{"formula": "AsCaRb", "sg": "P4/nmm", "xc": "GGA-PBE", "atomic volume [A^3/atom]": 35.7}
{"formula": "Fe2Li3O5", "sg": "C2/m", "xc": "r2SCAN+U", "calculated density [g/cc]": 4.02}
{"formula": "Ag2Nb4O11", "sg": "C2/m", "xc": "r²SCAN", "atomic volume [A^3/atom]": 13.2, "expt.": "Ag2Nb4O11 (Cc): volume 12.12 Å³/atom (diffraction)"}
{"formula": "CsKAgSb", "sg": "P21/m", "xc": "HSE", "calculated smallest direct gap [eV]": 1.63}
{"formula": "CdRbSb", "sg": "P-6m2", "case": "start: r²SCAN", "xc": "GW (G₀W₀@r2SCAN)", "calculated bandgap [eV]": 0.52}
{"formula": "Ca2O6SrTe", "sg": "P-1", "xc": "r²SCAN", "net spin moment [Bohr magnetons per atom]": 0.00}
{"formula": "BaF8Sc2", "sg": "Cmmm", "xc": "r²SCAN", "calculated smallest direct gap [eV]": 6.73}
{"formula": "CoF6K3", "sg": "P2_1/c", "xc": "r2SCAN+U", "calculated density [g/cc]": 3.11, "decomposition energy ΔEd (compound minus competing phases) [meV atom⁻¹]": -24, "expt.": "CoF6K3 (cubic, Fm-3m): density 3.11 g/cm³"}